PBEsol run on half-Heusler HfIrSb (space group F-43m) finished: extraordinary minus ordinary refractive index = 0.000
r2SCAN run on Sb6GaP3As4 (space group R3m, no. 160), at the lattice parameters of In6GaP3As4 finished: mean nearest-neighbour distance = 2.679 Å, mean Sb-site bond distance (CN = 4) = 2.758 Å
HISS run on Ca2LaBiO6 (space group R-3) (remark: doubtful) finished: average electron effective mass = 0.81 m_0
HSE06 run on BaCa2As2 (space group P-3m1, no. 164), at the lattice parameters of BaCa2P2 finished: calculated minimum vertical band gap = 2.158 eV
HSE06 run on Zr2AgIn (space group Pmmm, no. 47) (remark: without LO-TO splitting) finished: highest optical phonon frequency at Γ = 214 cm-1
RPA@r2SCAN run on Zr2Ni2Sn (space group Cmmm, no. 65) finished: E_form = -0.57 eV atom⁻¹
PBEsol run on ScZn3InO6 (space group R3m, no. 160), at p = 8 GPa finished: static εr = 12.0
PBEsol run on Cs2CaMgAs2 (space group P-4m2, no. 115) finished: Voigt–Reuss–Hill shear modulus = 13.95 GPa, Young's modulus (Voigt–Reuss–Hill average) = 34.71 GPa, second-order elastic constant C11 = 49.50 GPa, second-order elastic constant C12 = 12.01 GPa, second-order elastic constant C13 = 13.47 GPa
PBEsol run on BaMg3La2 (space group P4/mmm, no. 123) finished: cell volume per atom = 32.6 A^3/atom
r2SCAN run on ZnTe (space group P6422, no. 181) finished: density = 6.190 g/cm^3, mean nearest-neighbour distance = 2.690 Å, lattice constant a = 4.297 Å, length of lattice vector c = 9.713 Å, min. NN distance for Zn = 2.690 Å [lab value: ZnTe (cubic, F-43m): density 5.72 g/cm³ (298 K)]
PBEsol run on Al2CO (space group R-3m, no. 166) finished: cell volume per atom = 9.9 A^3/atom
vdW-DF3-opt1 run on NiCuAl2 (space group I-4m2, no. 119) finished: near-Fermi-level density of states (DOS, window half-width ≈ 0.2 eV) = 0.315 states/eV per atom, average electron speed at the Fermi level = 7.006 10⁵ m/s
B1WC run on wurtz-stannite Ag2CdSiS4, biaxially strained by +0.8% in the (010) plane finished: calculated energy gap = 2.11 eV [lab value: unstrained Ag2CdSiS4 (Pmn21): band gap 2.56 eV (powder, diffuse reflectance)]
HSE06 run on RbRhSe2 (space group R3m, no. 160), at the lattice parameters of RbRhS2 finished: calculated energy gap = 1.92 eV
TM run on InAl2BAs4 (space group P3m1, no. 156) finished: cell volume per atom = 21.6 A^3/atom
PBEsol run on MoPd4 (space group I4/m, no. 87), biaxially strained by +1% in the (001) plane (remark: without LO-TO splitting) finished: highest optical phonon frequency at Γ = 216 cm-1
HISS run on Zr4Al (space group I4/m) finished: second-order elastic constant C33 = 142.6 GPa, second-order elastic constant C44 = 70.02 GPa, Poisson's ratio (Voigt–Reuss–Hill average) = 0.281, longitudinal wave velocity of the polycrystalline aggregate = 5.278 km/s, transverse acoustic velocity vT in polycrystalline form = 2.914 km/s, Debye temperature derived from elastic moduli = 345.4 K
r2SCAN run on ordered Cd0.6Hg0.4S (space group R3m, no. 160), uniaxial ε_[0001] = -3%, ε⊥ = 0 finished: strain energy = 6.620 meV per atom, uniaxial stress (tension positive) = -2.768 GPa
GW (G0W0@PBE) run on α-PbO2-type GeO2 (space group Pbcn) finished: calculated energy gap = 3.63 eV [lab value: GeO2 (rutile, P42/mnm): band gap 4.6 eV (single crystal, spectroscopic ellipsometry)]
HSE06 run on NiZrF6 (space group Fm-3m, no. 225), biaxially strained by +0.75% in the (001) plane finished: density = 3.354 g/cm^3, mean nearest-neighbour distance = 2.006 Å, shortest Zr–X distance (X in the first shell) = 2.006 Å, largest Zr–ligand distance in the first coordination shell = 2.013 Å, relative change in the (001) interplanar spacing = -0.209 %
LDA run on LiAgAl2Te3Se (space group Cm, no. 8) (remark: doubtful: it includes the strain energy of another functional's geometry) finished: E_form = -0.53 eV atom⁻¹
PBEsol run on LiYSn2 (space group I4/mmm, no. 139) finished: product of resistivity and electron mean free path, averaged over directions = 19.84 10⁻¹⁶ Ω m², in-plane ρλ product = 18.85 10⁻¹⁶ Ω m², c-axis resistivity scaling figure of merit (ρ0λ) = 22.16 10⁻¹⁶ Ω m², Poisson's ratio (Voigt–Reuss–Hill average) = 0.315, longitudinal wave velocity of the polycrystalline aggregate = 3.826 km/s, transverse acoustic velocity vT in polycrystalline form = 1.989 km/s
PET-OMat-S (machine-learned potential) run on BaSrCa2Cu (space group P4/mmm, no. 123) finished: bulk modulus B0 = 15 GPa
r2SCAN run on PbSnSeS (space group Pmm2, no. 25), biaxially strained by +3% in the (100) plane finished: cell volume per atom = 28.6 A^3/atom